First-principles data

Formula	Symmetry	System	Functional	Remark	Result	measured
Cd2Al6Te11	P1	-	r2SCAN+rVV10	-	magnetic moment per atom 0.0 μ_B/atom	-
GeMoO<sub>4</sub>	Cmmm	(110) facet	r2SCAN+U	-	specific surface energy 1.3 J/m^2	-
Ag<sub>12</sub>Al<sub>5</sub>B	Amm2	-	r2SCAN	-	density 8.22 g cm⁻³; ΔE vs. competing phases 188 meV per atom; crystal binding energy relative to isolated atoms 3.13 eV per atom; electronic density of states at the Fermi level N(E<sub>F</sub>) 0.27 per eV per atom	-
PdRuO4	P2/m	-	r2SCAN	-	formation enthalpy -0.8 eV per atom	-
LiCd2AlS4	P21	-	r2SCAN+rVV10	-	formation enthalpy -1.1 eV per atom	-
Pt<sub>6</sub>Cu<sub>3</sub>H	Pmmn	(201) facet	r2SCAN	-	specific surface energy 1.4 J/m^2	-
Nb<sub>3</sub>W<sub>2</sub>Si<sub>3</sub>C	P6<sub>3</sub>/mcm	-	r2SCAN+rVV10	-	modulus of rigidity 126 GPa; Young modulus 323 GPa	-
LiTaIrGa	F-43m	-	HSE06	-	computed E<sub>g</sub> (direct) 2.10 eV; computed electronic band gap E<sub>g</sub> with SOC included 1.39 eV	-
Sn<sub>4</sub>TeS<sub>3</sub>	Pm	-	HSE06	-	computed E<sub>g</sub> (direct) 1.11 eV; computed electronic band gap E<sub>g</sub> with SOC included 0.70 eV	-
RbPb<sub>2</sub>I<sub>4</sub>Br	C2/m	-	vdW-DF3-opt2	-	atomic volume 37 Å³ per atom	-
AcRhAsO	P4/nmm	-	PBEsol	the magnetic order is undecided	magnetic moment per atom 0.0 μ_B/atom	-
Rb8Hg4AlVSi2Te16	P-42m	-	r2SCAN+rVV10	-	compression modulus 21 GPa	-
CuInPb<sub>2</sub>	P4/nmm	(001) facet	r2SCAN	-	workfunction 3.9 eV	-
MgCoS<sub>2</sub>	I-42d	neutral S vacancy	r2SCAN with the RPA's correction	-	formation energy of a neutral S vacancy including the random phase approximation correction 4.38 eV	-
MgWOsZn	F-43m	-	r2SCAN	-	magnetic moment per atom 0.0 μ_B/atom	-
TaMo<sub>2</sub>C<sub>3</sub>	P-62m	-	r2SCAN	-	atomic volume 11 Å³ per atom	-
CrSn<sub>6</sub>Ge<sub>6</sub>Te<sub>13</sub>	R3	-	r2SCAN	-	atomic volume 30 Å³ per atom	-
zinc-blende BeSe	F-43m	-	the study of doping limits (r2SCAN, against HSE06's band edges)	-	lowest Fermi level attainable by p-type doping, referenced to the VBM -0.69 eV; upper limit of the Fermi level under n-type doping, measured down from the CBM 0.39 eV	-
KBa<sub>7</sub>Bi<sub>3</sub>Te<sub>3</sub>	R3	neutral Te vacancy, in the tellurium-rich limit	r2SCAN+rVV10	-	defect formation enthalpy ΔH<sub>f</sub> 4.6 eV	-
Ba<sub>2</sub>MnO<sub>3</sub>	Pnma	-	r2SCAN+U	-	atomic volume 18 Å³ per atom	Ba2MnO3 (Cc): volume = 17.88 Å³/atom (diffraction)
KGa3Ge	I4mm	-	r2SCAN+rVV10	-	magnetic moment per atom 0.0 μ_B/atom	-
Dy<sub>2</sub>Pt<sub>6</sub>Ga	C2/m	(010) facet	RPBE	-	ΔE<sub>ads</sub>(CH<sub>3</sub>) at the RPBE level 0.49 eV	-
Zr<sub>3</sub>WRe<sub>5</sub>	Cmcm	(111) facet	r2SCAN	-	specific surface energy 3.1 J/m^2	-
Na<sub>10</sub>SnW<sub>3</sub>S<sub>16</sub>	I-4	-	HSE06	-	computed band gap 2.3 eV	-